First-principles data

Zn₄GeSe₅ (I4)
functional: MS2
remark: doubtful: it includes the strain energy of another functional's geometry
formation energy: -0.38 eV/atom

Pd₂RhAl₃ intermetallic (P3̄m1)
functional: PBEsol+DMFT
largest lasting moment of a d shell in the paramagnet: 0.064 μB
largest instantaneous moment of a d shell: 1.089 μB
mass enhancement of the quasiparticles: 1.037

chalcopyrite AgGaS₂ (I4̄2d), +1.2% uniaxial strain along [110]
functional: TASK
theoretical band gap: 2.37 eV
experiment: unstrained AgGaS2 (I-42d): band gap 2.7 eV (77 K, photoluminescence excitation)

Al3GaSb2Bi2 (Fmm2)
functional: DFT-HSE06
theoretical band gap: 0.75 eV

Al₄S₄TeSe (Cm)
functional: HSE06+D3(BJ)
theoretical band gap: 1.47 eV

hafnium vanadium iridium oxide Hf₂VIrO₈ (Cmm2)
functional: DFT-r2SCAN
shear modulus (Hill average): 98.00 GPa
Young's modulus (Hill average): 259.4 GPa
Poisson's ratio (Hill average): 0.323
longitudinal speed of sound in a polycrystal: 6.499 km/s
transverse speed of sound in a polycrystal: 3.321 km/s

Co4Pt (Immm)
functional: DFT-PBEsol
formation energy: -0.01 eV/atom

lithium gold chloride Li₂AuCl (Fm3̄m)
functional: DFT-HSE06
theoretical smallest direct gap: 1.282 eV

SrCa3Ag6Ga2 (R3m)
functional: optB88-vdW
formation energy: -0.37 eV/atom

cubic CaF₂
functional: DFT-PBEsol
theoretical smallest direct gap: 7.508 eV
experiment: smallest direct gap 11.7 eV (fluorite, single crystal, Γ15-Γ1 interband transition, above exciton peak, reflection spectra)

Ta₂Pt intermetallic (I4/mmm)
functional: EAM (force field)
remark: doubtful: it relaxed to a cell whose proportions differ from the given one's by over 8%
volume: 16.8 Å³/atom

MnFe₂Ga₃ intermetallic (Cmmm)
functional: PBEsol+SOC
net magnetic moment: 0.00 μB/atom

Be₃HgS₂Se₂ (Fmm2)
functional: optPBE-vdW
hole mass (harmonic mean over directions): 0.334 m_e
shear modulus (Hill average): 38.54 GPa
Young's modulus (Hill average): 97.91 GPa
highest zone-centre vibration of the computed cell: 532.2 cm⁻¹
energy of mixing from Be2SSe and Hg2SSe in the P-4m2 structure: 65.19 meV/atom
Poisson's ratio (Hill average): 0.270

Lu₂BiAsO₈ (C2)
functional: DFT-PBEsol
formation energy: -2.21 eV/atom

GeSi₃ (P3m1), -1.2% biaxial strain in the (0001) plane
functional: GFN1-xTB (tight binding)
energy relative to the unstrained cell: 3.738 meV/atom
mean in-plane stress, positive in tension: -2.239 GPa

CuInSO (C2/m)
functional: RPA@r2SCAN
formation energy: -0.95 eV/atom

TaZr2Te6 (P-3m1)
functional: r2SCAN+rVV10
volume: 29.5 Å³/atom

Sn₂TaSe₄Te₂ (C2/m)
functional: DFT-HSE06
theoretical band gap: 0.00 eV

YV2Sn2 (I4/mmm)
functional: DFT (LDA)
volume: 19.6 Å³/atom

PtIr2Cu3 (P-6m2), on the lattice of PtNi2Cu3
functional: DFT-r2SCAN
density of states within about 0.2 eV of the Fermi level: 0.920 states/eV per atom

CaAl₄ intermetallic (I4/mmm)
functional: LAK
volume: 20.9 Å³/atom

Cd₃In₃P₃Se₂S (Cm)
functional: DFT-HSE06
remark: without LO-TO splitting
highest zone-center phonon frequency: 345 cm-1

Cs₂SiS₃ (C2/m)
functional: DFT (LDA)
formation energy: -1.27 eV/atom

stannite Cu₂HgSiTe₄ (I4̄2m), -0.8% uniaxial strain along [100]
functional: PET-OMat-S (machine-learned potential)
volume: 28.7 Å³/atom